First-principles data

| Crystal | Space group | Functional | Average volume per atom [Å3/atom] | expt. |
|---|---|---|---|---|
| Na2Ti6O13 | C2/m | HSE06+D3 | 11.8 | volume = 12.20 Å³/atom (diffraction) |
| spinel MnV2O4 | - | vdW-DF-cx | 10.5 | volume = 11.04 Å³/atom (diffraction) |